At the DFT (r2SCAN) level, tetragonal NiCaN in No. 123 shows a formation energy of -0.7 eV per atom. According to DFT (PBEsol), tetragonal Ni₃PtPd₃Mn in No. 115 (at the lattice parameters of MnFe₃PtNi₃) (remark: doubtful) has a mean distance to the nearest neighbour of 2.464 Å and a mean distance from the Pd site to its 12 nearest neighbours of 2.547 Å. At the DFT (r2SCAN) level, Zn2InP2 in I4/mmm shows a calculated band gap of 0.0 eV. At the HSE12s level, Hf2PdN in Cmcm (+3% uniaxial strain along [100], other dimensions held) shows a density of states within about 0.2 eV of the Fermi level of 0.518 states/eV per atom. According to DFT (PBEsol), orthorhombic Li₂SiO₃ in No. 36 has a static dielectric constant of 6. When it is measured, the static permittivity is 6.7 (1 kHz to 10 MHz). At the WC level, tetragonal TaCs₂OCl₅ in No. 107 shows a hole mass (harmonic mean over directions) of 2.217 m_e. According to DFT (r2SCAN), WC-type VC has an elastic constant C12 of 157.9 GPa, an elastic constant C13 of 148.6 GPa, an elastic constant C33 of 728.0 GPa, an elastic constant C44 of 122.2 GPa, a largest spin moment on one atom of 0.675 μB and a Poisson's ratio (Hill average) of 0.265. In experiments on VC (Fm-3m), the Poisson's ratio is 0.22 (298 K). According to DFT (r2SCAN), trigonal Hg₃SnSTe₃ in No. 156 (at the lattice parameters of SnCd₃STe₃) has a density of states within about 0.2 eV of the Fermi level of 0.072 states/eV per atom. At the MS2 level, Zr2AuAl3 in R-3m shows a volume of 17 Å³ per atom. At the PET-OMat-S (machine-learned potential) level, orthorhombic NbTi₃Si₂ in No. 67 shows a formation energy of -0.7 eV per atom. According to DFT (PBEsol), Co5Al4Ge in P4/mmm (no spin) has a density of states within about 0.4 eV of the Fermi level of 0.632 states/eV per atom and an energy relative to the ferromagnetic start of 7.27 meV per Co atom. According to DFT (r2SCAN), orthorhombic RuB in No. 71 has a density of states within about 0.2 eV of the Fermi level of 0.293 states/eV per atom, a mean Fermi velocity of 6.523 10⁵ m/s, a shear modulus (Hill average) of 157.8 GPa, a Young's modulus (Hill average) of 403.9 GPa, a Poisson's ratio (Hill average) of 0.280 and a longitudinal speed of sound in a polycrystal of 7.546 km/s. At the HSE06+D3 level, HfZrTiSe6 in P312 (+0.5% biaxial strain in the (0001) plane) shows a strain normal to the (0001) plane of -0.230 %. According to HSE03, monoclinic Ni₁₀Pd₄CoFe in No. 12 has a density of states within about 0.4 eV of the Fermi level of 0.380 states/eV per atom, a spin polarisation near the Fermi level of -41.95 % and a largest spin moment on one atom of 3.394 μB. At the mBJ level, monoclinic Ta₂O₅ in No. 12 ([001], [010] shear strain component = +4.5%) shows a calculated smallest direct gap of 4.689 eV. When unstrained Ta2O5 (Amm2) is measured, the band gap is 4.0 eV (powder, diffuse reflectance). According to MACE-MPA-0 (machine-learned potential), Hf3Sn in Pm-3m has a longitudinal speed of sound in a polycrystal of 3.813 km/s, a transverse speed of sound in a polycrystal of 1.823 km/s and an elastic Debye temperature of 218.7 K. At the DFT (PBEsol) level, monoclinic AgLi₅O₄ in No. 12 shows a volume of 10 Å³ per atom. At the PET-MAD-S 1.6+D3(BJ) (machine-learned potential) level, rhombohedral ZnNa₄Sb₂ in No. 166 shows an elastic constant C11 of 37.12 GPa, an elastic constant C12 of 7.86 GPa, an elastic constant C13 of 5.39 GPa, an elastic constant C33 of 50.66 GPa and an elastic constant C44 of -4.09 GPa. At the hybrid DFT (HSE06) level, trigonal VBaNaF₆ in No. 149 ((0001) biaxial strain, ε = +1%) shows a largest spin moment on one atom of 1.870 μB, an energy relative to the unstrained cell of 0.492 meV/atom and a mean in-plane stress, positive in tension of 0.669 GPa. According to rVV10, CBr4N2S3 in Pna21 (at 3 GPa) (remark: without LO-TO splitting) has a highest zone-center phonon frequency of 1299 cm⁻¹. According to PBEsol+DMFT, HfCrPt6 in P4/mmm has a calculated band gap of 0.0 eV. At the DFT (r2SCAN) level, monoclinic ordered ZnGa₀.₅Al₀.₅ in No. 12 shows a lattice constant a of 9.098 Å, a lattice constant b of 2.815 Å, a lattice constant c of 4.931 Å, a density of 6.096 g/cm³, a mean distance to the nearest neighbour of 2.747 Å and a β of the conventional cell of 101.0 °. At the DFT (PBEsol) level, monoclinic Ta₂InYO₈ in No. 3 shows a formation energy of -2.9 eV per atom. At the DFT (LDA) level, double perovskite TaAlSr₂O₆ ((110) biaxial strain, ε = +1.5%) shows a mean electron effective mass of 0.76 electron masses. At the DFT (PBEsol) level, trigonal Pb₂InPd₉ in No. 164 shows a formation energy of -0.3 eV per atom. According to LDA (VWN), orthorhombic ordered MgS₀.₂₅Se₀.₇₅ in No. 25 has a calculated band gap of 2.4 eV. At the DFT (r2SCAN) level, rhombohedral NiPt in No. 166 ((112̄0)-layered antiferromagnetic order) shows a net magnetic moment of 0.0 μB per atom. Experimentally, Ni0.5Pt0.5 (alloy, Fm-3m) has a saturation moment per atom of 0.22 μB (average moment per atom). According to HSE06+D3, γ-GaSe in No. 160 (under uniaxial strain of +2.4% in the [11̄00] direction) has a calculated smallest direct gap of 1.641 eV, an energy relative to the unstrained cell of 3.725 meV/atom and a uniaxial stress, positive in tension of 2.115 GPa. Experiment gives unstrained GaSe (R3m) a band gap of 2.01 eV (295 K, photoluminescence peak). At the DFT (LDA) level, monoclinic C₁₀H₆Tl₂F₄N₄ in No. 12 (at 1 GPa) shows a calculated smallest direct gap of 1.634 eV. At the HISS level, rhombohedral HfCo₂NiO₆ in No. 146 shows a net magnetic moment of 0.2 μB per atom. According to DFT (r2SCAN), Ni2Pd4Ge3 in Amm2 (-2% biaxial strain in the (001) plane) has a density of states within about 0.2 eV of the Fermi level of 0.298 states/eV per atom. At the hybrid DFT (HSE06) level, rhombohedral NiMo₂Ti in No. 166 shows a calculated band gap of 0.0 eV.